{"compound": "InSb3F18", "space_group": "P-3c1", "method": "r2SCAN+rVV10", "remark": "without LO-TO splitting", "highest phonon wavenumber at q = 0 (without LO–TO splitting) [cm⁻¹]": 728}
{"compound": "HgRhF₆", "space_group": "R3̄", "method": "r2SCAN", "remark": "without LO-TO splitting", "highest phonon wavenumber at q = 0 (without LO–TO splitting) [cm⁻¹]": 584}
{"compound": "Ba4Cu3ScO9", "space_group": "Pm-3n", "method": "r2SCAN", "remark": "without LO-TO splitting", "highest phonon wavenumber at q = 0 (without LO–TO splitting) [cm⁻¹]": 673}
{"compound": "Sb₂S₃", "space_group": "R3̄m", "method": "r2SCAN+rVV10", "remark": "without LO-TO splitting", "highest phonon wavenumber at q = 0 (without LO–TO splitting) [cm⁻¹]": 291}
{"compound": "TbIr₂Ge₂", "space_group": "P4/nmm", "method": "r2SCAN", "remark": "without LO-TO splitting", "highest phonon wavenumber at q = 0 (without LO–TO splitting) [cm⁻¹]": 298}
{"compound": "fresnoite-type (NH₄)₂V₃O₈", "method": "r2SCAN+U+rVV10", "remark": "has imaginary modes; without LO-TO splitting", "highest phonon wavenumber at q = 0 (without LO–TO splitting) [cm⁻¹]": 3449}
{"compound": "Cs₃Ga₂F₉", "space_group": "P6₃/mmc", "method": "r2SCAN", "remark": "without LO-TO splitting", "highest phonon wavenumber at q = 0 (without LO–TO splitting) [cm⁻¹]": 577}
{"compound": "HgBeS2", "space_group": "I-42d", "method": "r2SCAN", "remark": "without LO-TO splitting", "highest phonon wavenumber at q = 0 (without LO–TO splitting) [cm⁻¹]": 522}
{"compound": "Cu₂GaF₆", "space_group": "Pnnm", "method": "r2SCAN", "remark": "without LO-TO splitting", "highest phonon wavenumber at q = 0 (without LO–TO splitting) [cm⁻¹]": 550}
{"compound": "PrPtAl", "space_group": "Pnma", "method": "r2SCAN", "remark": "without LO-TO splitting", "highest phonon wavenumber at q = 0 (without LO–TO splitting) [cm⁻¹]": 268}
{"compound": "ZnIn₂Te₄", "space_group": "P4̄2m", "method": "r2SCAN+rVV10", "remark": "without LO-TO splitting", "highest phonon wavenumber at q = 0 (without LO–TO splitting) [cm⁻¹]": 183, "experimental value": "ZnIn2Te4 (I-4): highest zone-centre phonon 171 cm⁻¹ (far-infrared reflectivity)"}
{"compound": "anticotunnite Li₂S", "method": "r2SCAN", "remark": "without LO-TO splitting", "highest phonon wavenumber at q = 0 (without LO–TO splitting) [cm⁻¹]": 469, "experimental value": "Li2S (Fm-3m): highest zone-centre phonon 373 cm⁻¹ (powder, Raman spectroscopy)"}
{"compound": "CaSn", "space_group": "Cmcm", "method": "r2SCAN", "remark": "without LO-TO splitting", "highest phonon wavenumber at q = 0 (without LO–TO splitting) [cm⁻¹]": 181}
{"compound": "Mn2AlCr3S8", "space_group": "R-3m", "method": "r2SCAN", "remark": "without LO-TO splitting", "highest phonon wavenumber at q = 0 (without LO–TO splitting) [cm⁻¹]": 386}
{"compound": "jacobsite (MnFe₂O₄)", "method": "r2SCAN+U", "remark": "without LO-TO splitting", "highest phonon wavenumber at q = 0 (without LO–TO splitting) [cm⁻¹]": 633, "experimental value": "MnFe2O4 (Fd-3m): highest zone-centre phonon 609 cm⁻¹ (nanostructure, 6 nm, Raman)"}
{"compound": "Ba₂YF₇", "space_group": "P2₁/c", "method": "r2SCAN", "remark": "without LO-TO splitting", "highest phonon wavenumber at q = 0 (without LO–TO splitting) [cm⁻¹]": 441}
{"compound": "Cs₂ThF₆", "space_group": "Immm", "method": "r2SCAN", "remark": "without LO-TO splitting", "highest phonon wavenumber at q = 0 (without LO–TO splitting) [cm⁻¹]": 464}
{"compound": "TiGeVO₆", "space_group": "P4₂nm", "method": "r2SCAN+U", "remark": "without LO-TO splitting", "highest phonon wavenumber at q = 0 (without LO–TO splitting) [cm⁻¹]": 825}
{"compound": "SrNi4O8", "space_group": "R-3m", "method": "PBEsol+U", "remark": "without LO-TO splitting", "highest phonon wavenumber at q = 0 (without LO–TO splitting) [cm⁻¹]": 643}
{"compound": "Pb2Ti3O8", "space_group": "C2/m", "method": "r2SCAN+rVV10", "remark": "without LO-TO splitting", "highest phonon wavenumber at q = 0 (without LO–TO splitting) [cm⁻¹]": 684}
{"compound": "Zn₄Se₃S", "space_group": "R3m", "method": "r2SCAN", "remark": "without LO-TO splitting", "highest phonon wavenumber at q = 0 (without LO–TO splitting) [cm⁻¹]": 315}
{"compound": "ZnH₄C₄O₄", "space_group": "C2", "method": "r2SCAN", "remark": "without LO-TO splitting", "highest phonon wavenumber at q = 0 (without LO–TO splitting) [cm⁻¹]": 3106}
{"compound": "fluorite-type RaF₂", "method": "r2SCAN", "remark": "without LO-TO splitting", "highest phonon wavenumber at q = 0 (without LO–TO splitting) [cm⁻¹]": 228}
{"compound": "CaMoO₄", "space_group": "I4₁/amd", "method": "r2SCAN", "remark": "without LO-TO splitting", "highest phonon wavenumber at q = 0 (without LO–TO splitting) [cm⁻¹]": 946, "experimental value": "CaMoO4 (scheelite, I41/a): highest zone-centre phonon 880 cm⁻¹ (powder, Raman)"}
{"compound": "RaPH", "space_group": "R3m", "method": "r2SCAN+rVV10", "remark": "without LO-TO splitting", "highest phonon wavenumber at q = 0 (without LO–TO splitting) [cm⁻¹]": 2202}
{"compound": "semi-Heusler MnCuSb", "method": "r2SCAN", "remark": "without LO-TO splitting", "highest phonon wavenumber at q = 0 (without LO–TO splitting) [cm⁻¹]": 194}
{"compound": "Ba₅P₈", "space_group": "C2/m", "method": "r2SCAN+rVV10", "remark": "has imaginary modes; without LO-TO splitting", "highest phonon wavenumber at q = 0 (without LO–TO splitting) [cm⁻¹]": 422}
{"compound": "AgIrF7", "space_group": "Pnma", "method": "r2SCAN", "remark": "has imaginary modes; without LO-TO splitting", "highest phonon wavenumber at q = 0 (without LO–TO splitting) [cm⁻¹]": 709}
{"compound": "YAsSe", "space_group": "Pnma", "method": "r2SCAN", "remark": "without LO-TO splitting", "highest phonon wavenumber at q = 0 (without LO–TO splitting) [cm⁻¹]": 204}
{"compound": "Sr₃MnSn₂O₉", "space_group": "P3̄m1", "method": "r2SCAN+U", "remark": "has imaginary modes; without LO-TO splitting", "highest phonon wavenumber at q = 0 (without LO–TO splitting) [cm⁻¹]": 841}
{"compound": "BaNdFe2O5", "space_group": "P4/mmm", "method": "r2SCAN+U", "remark": "has imaginary modes; without LO-TO splitting", "highest phonon wavenumber at q = 0 (without LO–TO splitting) [cm⁻¹]": 500}
{"compound": "In₄GeSb₂Te", "space_group": "I4̄2m", "method": "r2SCAN+rVV10", "remark": "without LO-TO splitting", "highest phonon wavenumber at q = 0 (without LO–TO splitting) [cm⁻¹]": 232}